First-principles data

We ran PET-OMat-S+D3(BJ) (machine-learned potential) on trigonal Te₄AsP₃I₄ (#156) and found that its volume is 30 Å³/atom. We ran BEEF-vdW on trigonal SrPbSO₆ (#149) and found that its lowest ω_opt(Γ) (< 0 if imaginary) is 66.60 cm^-1. When orthorhombic InSn (#70) is calculated with DFT (PBEsol), the ρ is 7.428 g/cc, the mean NN distance is 3.279 Å and the mean bond length at the Sn site for 12-fold coordination is 3.337 Å. When MgCdSTe (R3m) (+2% biaxial strain in the (0001) plane) is calculated with PET-OMAD-S (machine-learned potential), the energy difference ΔE with respect to the unstrained lattice is 6.006 meV per atom and the avg. in-plane stress (+ = tension) is 1.611 GPa. When GaB2N2P (P3m1) is calculated with BEEF-vdW, the volume is 11 Å³/atom. We ran hybrid DFT (HSE06) on rhombohedral Al₅N₂As₃ (#160) and found that its density of states N(E) averaged over approximately E_F ± 0.2 eV is 0.038 states/eV per atom. When monoclinic Ag₂AlGaSe₂Te₂ (#5) is calculated with DFT (r2SCAN), the heat of formation is -0.5 eV/atom. When CrRh2 (P63/mmc) (+2% biaxial strain in the (11-20) plane) is calculated with DFT-LDA, the volume is 13 Å³/atom. When ZrAgCu (P-6m2) is calculated with DFT (r2SCAN), the ρ_ab (phonon-limited, 300 K) is 38.18 μΩ·cm, the phonon-limited electrical resistivity ρ_c at 300 K is 25.16 μΩ·cm, the electron-phonon coupling strength λ is 0.676 and the electron MFP at 300 K is 3.758 nm. We ran DFT-LDA on trigonal SnS (tin monosulfide) (#156) (ε_biax = +0.75% in the (0001) plane) (remark: doubtful: it relaxed to a cell whose proportions differ from the given one's by over 8%) and found that its volume is 24 Å³/atom. Experiment gives unstrained SnS (Pnma) a volume of 24.54 Å³/atom (diffraction). When β-Sn (I41/amd) (+2.4% biaxial strain in the (100) plane) is calculated with DFT (PBEsol), the density of states N(E) averaged over approximately E_F ± 0.2 eV is 0.474 states/eV per atom, the mean Fermi speed is 12.79 10⁵ m/s, the polarization-averaged intraband plasma energy is 9.311 eV, the directionally averaged resistivity–mean free path product is 7.976 10⁻¹⁶ Ω m², the energy difference ΔE with respect to the unstrained lattice is 1.977 meV per atom and the avg. in-plane stress (+ = tension) is 0.629 GPa. When B4N3P (Cm) is calculated with GLLB-SC, the effective mass of electrons is 0.37 m_0. When pyrophyllite dehydroxylate (Al₂Si₄O₁₁) (ε_biax = +0.75% in the (001) plane) is calculated with SevenNet-0+D3(BJ) (machine-learned potential), the lowest ω_opt(Γ) (< 0 if imaginary) is 81.11 cm^-1. We ran HSE06+BSE on Cs2CN2 (C2/m) and found that its E_B of the lowest-lying direct exciton is 0.731 eV and its RI at 589 nm (incl. excitons) is 1.965. When tetragonal CdO (cadmium oxide) (#87) is calculated with PET-OMat-S (machine-learned potential), the lowest ω_opt(Γ) (< 0 if imaginary) is 38.24 cm^-1. We ran DFT (PBEsol) on AgCu2AsS4 (I-42m) and found that its volume is 19 Å³/atom. When monoclinic Cd₂BN₂Cl (#15) is calculated with DFT-LDA (remark: doubtful: it includes the strain energy of another functional's geometry), the heat of formation is -0.5 eV/atom. We ran DFT (PBEsol) on MgMn3Se2Te2 (P3m1) (at 8 GPa) and found that its ρ is 5.978 g/cc, its mean NN distance is 2.405 Å and its mean Mn-site bond distance (CN = 4) is 2.422 Å. We ran r²SCAN+D3(BJ)-ATM on tetragonal HfSnO₄ (#141) and found that its static dielectric constant ε_0 is 28. We ran hybrid DFT (HSE06) on tetragonal CoPt₈ (#139) (ε_biax = +0.75% in the (001) plane) and found that its calculated bandgap energy is 0.0 eV. We ran DFT (r2SCAN) on HfTi2In (P4/mmm) and found that its volume is 19 Å³/atom. When Ta2NbWRu2 (Cmmm) (at 5 GPa) is calculated with hybrid DFT (HSE06), the density of states N(E) averaged over approximately E_F ± 0.2 eV is 0.372 states/eV per atom. When trigonal Ta₃TiV₂C₆ (#156) is calculated with PET-OMAD-S (machine-learned potential), the single-crystal elastic constant C44 is 203.8 GPa, the Poisson's ratio (Voigt–Reuss–Hill average) is 0.250, the v_L (polycrystal) is 7.018 km s⁻¹, the polycrystalline shear wave velocity is 4.051 km s⁻¹ and the elastic Debye temperature θ_D is 620.8 K. When cubic Co₃Ni (#221) (6 GPa) is calculated with r²SCAN+SOC, the density of states N(E) averaged over approximately E_F ± 0.2 eV is 0.793 states/eV per atom, the highest spin magnetic moment among all atomic sites is 1.907 Bohr magnetons and the maximum absolute local orbital moment is 0.070 Bohr magnetons. We ran DFT (PBEsol) on rhombohedral La₄Lu (#166) (2 GPa) and found that its calculated bandgap energy is 0.0 eV. When cubic Au₆BSn₂ (#225) (keeping the Ni₆BSn₂ lattice) is calculated with DFT (PBEsol), the calculated bandgap energy is 0.0 eV. When tetragonal Zr₂As (#139) is calculated with DFT (r2SCAN), the heat of formation is -1.0 eV/atom. We ran PET-OMat-S (machine-learned potential) on TiNbSnC (P-3m1) and found that its heat of formation is -0.6 eV/atom. We ran MACE-MPA-0+D3(BJ) (machine-learned potential) on rhombohedral Cs₂SnHgBr₆ (#148) and found that its bulk elastic modulus is 25 GPa. We ran DFT (PBEsol) on tetragonal Al₈In (#139) and found that its volume is 17 Å³/atom. We ran r²SCAN+D3(BJ) on monoclinic TaSn₃Se₈ (#10) (remark: without LO-TO splitting) and found that its ω_max(Γ) is 259 cm^-1. We ran hybrid DFT (HSE06) on tetragonal Ir₃Ga (#123) and found that its density of states N(E) averaged over approximately E_F ± 0.2 eV is 0.559 states/eV per atom and its mean Fermi speed is 5.799 10⁵ m/s.